Simulation summary

When Lu3LaN2Se2F2 (Cm) (+1% biaxial strain in the (010) plane) is calculated with WC, the calculated E_g (direct) is 1.671 eV. We ran r2SCAN on the Nb-Pt compound NbPt (P4/mmm) and found that its mean density of states in a window of roughly ±0.4 eV centred on E_F is 0.585 states/eV per atom. We ran r2SCAN on Ca2NF (R-3m) and found that its formation enthalpy is -2.28 eV/atom. We ran r2SCAN+SOC on the V-Pt compound VPt (P4/nmm) and found that its mean density of states in a window of roughly ±0.4 eV centred on E_F is 0.852 states/eV per atom. We ran PBEsol on Zn3Be2S4Te (R3m) (remark: doubtful) and found that its c-axis κ_lat at 300 K is 15.63 W/mK. When MgCd6Se6Te (R3m) is calculated with r2SCAN, the atomic volume is 29.4 Å³ per atom. We ran r2SCAN+rVV10 on Zr3Se3S2Te (P1) (remark: doubtful) and found that its average electron effective mass is 0.52 m0. When Sr2AlBiO6 (strontium aluminum bismuth oxide) (I4/m) is calculated with r2SCANh, the calculated band gap is 2.24 eV. We ran HSE06 on Nb3Sb (Pm-3n) (at 2 GPa) and found that its calculated band gap is 0.00 eV. In the lab, Nb3Sb (A15, Pm-3n) at ambient pressure shows a band gap of 0 eV (a metal, no gap). When the Y-Ga compound YGa2 (P63/mmc) (on the lattice of CaGa2) is calculated with LDA, the mean density of states in a window of roughly ±0.4 eV centred on E_F is 0.451 states/eV per atom. When SrCa2O3 (strontium calcium oxide) (P-3m1) is calculated with v2-sregTM, the calculated band gap is 3.43 eV. We ran LDA on the Ta-Ni-Cu compound TaNiCu2 (P4mm) and found that its atomic volume is 12.3 Å³ per atom. We ran HSE06 on ZnBa2O2Br2 (C2/m) and found that its atomic volume is 25.3 Å³ per atom. We ran r2SCAN on the Fe-Rh-In compound FeRh2In (P4/mmm) (-3% uniaxial strain along [100]) and found that its mean density of states in a window of roughly ±0.2 eV centred on E_F is 0.439 states/eV per atom, its mean Fermi velocity ⟨v_F⟩ is 4.262 10⁵ m/s, its DOS spin polarization near E_F is -28.82 %, its maximum spin magnetic moment on a single atom is 3.468 Bohr magnetons, its energy difference ΔE with respect to the unstrained lattice is 2.169 meV atom⁻¹ and its uniaxial stress (tension positive) is -3.301 GPa. When the Ru-Co compound RuCo8 (I4/mmm) is calculated with PBEsol, the C44 is 166.6 GPa, the maximum spin magnetic moment on a single atom is 1.601 Bohr magnetons, the ν (Hill average) is 0.273, the longitudinal wave velocity of the polycrystalline aggregate is 6.199 km/s, the v_t (polycrystal) is 3.463 km/s and the Debye temperature from elastic wave velocities is 519.9 K. When AgLaCaSeTe2 (Cmcm) is calculated with PBEsol, the bulk modulus is 46 GPa. We ran TM on zinc blende GaN and found that its atomic volume is 11.5 Å³ per atom. In experiments on GaN (P63mc), the volume is 11.52 Å³/atom (diffraction). We ran HSE06 on NbRb3Se3Te (R3m) and found that its average electron effective mass is 1.12 m0. We ran SCAN+rVV10 on Mg4ZnSe5 (I-4m2) and found that its hole effective mass m_h* harmonically averaged over directions is 0.579 m0. We ran PBEsol on CaTe (calcium telluride) (Pm-3m) (at 1.5 GPa) and found that its ΔH relative to the NiAs structure type is 229.0 meV atom⁻¹. When Sn2Ta2S7Se (P3m1) (+1.5% uniaxial strain along [11-20]) is calculated with rVV10, the minimum optical phonon frequency ω_min at the Γ point (imaginary modes negative) is 17.66 cm-1. When the Ta-Pt compound TaPt (P4/nmm) (+1.5% biaxial strain in the (100) plane) is calculated with MS-B86bl, the atomic volume is 16.6 Å³ per atom. We ran PBEsol on NiAu2Sn2 (P-6m2) and found that its formation enthalpy is -0.16 eV/atom. When InCuCdMgSe4 (Cm) is calculated with HSE06, the atomic volume is 26.3 Å³ per atom.